| formula | symmetry | case | measured | theory | remark | result |
|---|---|---|---|---|---|---|
| Cs2NiO2 | No. 139 | - | - | BEEF-vdW | - | max. atomic spin moment ms 1.201 μ_B |
| MgPb7SSe7 | No. 156 | - | - | optB88-vdW | doubtful: it includes the strain energy of another functional's geometry | enthalpy of formation -0.54 eV atom⁻¹ |
| Ga3AlPAs3 | P3m1 | +2% biaxial strain in the (0001) plane, other dimensions held | - | r2SCAN meta-GGA | - | strain energy 10.28 meV/atom; average in-plane stress (σxx + σyy)/2 (tensile > 0) 3.550 GPa |
| Nb5Fe | No. 123 | +0.8% (001) biaxial strain | - | PBEsol+SOC | - | calculated bandgap energy 0.00 eV |
| chalcopyrite MgSiN2 | - | uniaxial strain ∥ [110]: +4.5% | MgSiN2 (Pna21): smallest direct gap 6.35 eV (film, optical transmittance) | PBEsol0 | - | calculated lowest direct band-gap energy E_dir 5.565 eV |
| zircon-type GdAsO4 | - | sheared by +2.25% between the [110] and [001] axes | - | HSE06 hybrid DFT | - | max. atomic spin moment ms 6.947 μ_B; strain energy 1.253 meV/atom; shear stress component 1.309 GPa |
| CdSiTeO6 | No. 149 | - | - | HSE06 hybrid DFT | - | calculated bandgap energy 4.43 eV |
| Li2MgZnAs2 | No. 115 | - | - | r2SCAN meta-GGA | - | calculated bandgap energy 1.58 eV |
| CaRhZn2 | No. 160 | - | - | HSE06 hybrid DFT | - | atomic volume 20.8 Å3/atom |
| Sr5Se2S2Te | No. 8 | - | - | DFT (PBEsol) | - | ε∞ (isotropic average) 5.375; directionally averaged long-wavelength refractive index 2.318 |
| Pd5SnSe2 | No. 139 | -1.5% (001) biaxial strain | - | r2SCAN+D3(BJ) | - | atomic volume 17.6 Å3/atom |
| SiGe4C | No. 156 | under an applied pressure of 1.5 GPa | - | AM05+SOC | - | N(E) within ~0.2 eV of EF 0.084 states/eV per atom |
| InSb-I | - | - | volume 34.12 Å³/atom (diffraction) | PET-OMAD-S (machine-learned potential) | - | atomic volume 34.6 Å3/atom |
| ScGe2GaSeS4 | No. 8 | - | - | optB86b-vdW | doubtful: it includes the strain energy of another functional's geometry | enthalpy of formation -0.80 eV atom⁻¹ |
| NaSrP | No. 129 | - | - | r2SCAN meta-GGA | - | crystal density 2.389 g/cm³; average nearest-neighbor distance 2.810 Å; cell parameter a 5.896 Å; c-axis lattice parameter 5.661 Å; ⟨dNN⟩ (Sr site, 4-fold coordination) 3.047 Å |
| GaBNP | No. 156 | - | - | HSE06 hybrid DFT | - | min. optical phonon freq. at Γ (imag. as negative) -165.4 cm⁻¹ |
| Mn2Fe2PdCo | No. 10 | - | - | DFT (PBEsol) | doubtful | total magnetic moment per atom 0.08 μ_B/atom |
| SrMg2Zn2 | No. 12 | - | - | DFT (PBEsol) | - | bulk modulus 36 GPa |
| wurtzite-derived Mg2PN3 | - | uniaxial strain ∥ [001]: +1% | - | r2SCAN+D3(BJ) | - | total (electronic + ionic) dielectric constant 9.0 |
| Br2ICl | No. 12 | +3% (001) biaxial strain, out-of-plane dimension fixed | - | HSE06+D3 | - | average nearest-neighbor distance 2.509 Å; distance from bromine to the closest atom in its first coordination shell 2.379 Å; d_max from Br to its first coordination shell 2.716 Å |
| Tl2SnPbS3 | No. 8 | - | - | PET-MAD-S 1.6 (machine-learned potential) | - | max. Γ phonon freq. (computed cell) 254.0 cm⁻¹; Tl2Pb2S3–Tl2Sn2S3 mixing energy (C2/m endmembers as reference) 3.526 meV/atom |
| Zr3C2 | No. 12 | - | - | HSE06 hybrid DFT | - | calculated bandgap energy 0.00 eV |
| Li2BaCaAs2 | No. 164 | - | - | DFT-LDA | - | atomic volume 22.0 Å3/atom |
| SnAs | No. 194 | - | - | DFT (PBEsol) | - | atomic volume 23.7 Å3/atom |